Calculated properties

- CoTi2 in I4/mmm, #139: r2SCAN meta-GGA cell volume per atom 14 Å³/atom; vs measured: CoTi2 (Fd-3m): volume = 12.70 Å³/atom (diffraction)
- 8H-zinc(II) sulfide: evGW@r²SCAN calculated smallest direct gap 3.949 eV; vs measured: band gap = 3.83 eV (8H)
- MgCaTe2 in P4/mmm: DFT (PBEsol) lowest optical phonon frequency at Γ (imaginary shown as negative) 40.69 cm-1
- SnHg3Se2Te2 in Fmm2: MGGAC electronic density of states near the Fermi level (within about 0.2 eV) 0.252 states/eV per atom
- Al2InP2N in P3m1, #156: r²SCAN+SOC hole effective mass mh* harmonically averaged over directions 0.324 m_e
- Al2GaBN4 in Pm, #6: DFT-LDA (remark: doubtful) hole effective mass mh* harmonically averaged over directions 0.803 m_e
- FePt2 in Immm: SCAN electronic density of states near the Fermi level (within about 0.2 eV) 0.610 states/eV per atom, mean carrier speed at the Fermi energy 4.994 10⁵ m/s, spin polarization ratio near the Fermi energy -16.47 %, largest local spin magnetic moment μ_spin 3.348 Bohr magnetons
- AgYBaTe3 in Cmcm, #63: PET-OMAD-S+D3(BJ) (machine-learned potential) cell volume per atom 29 Å³/atom; vs measured: volume = 31.42 Å³/atom (diffraction)